First-principles data

We ran TASK on CdCl2-type nickelous chloride (+1% biaxial strain in the (0001) plane) and found that its highest spin moment of any atom is 1.636 μ_B. Experiment gives unstrained NiCl2 (R-3m) an ordered moment of 2.11 μB (for Ni).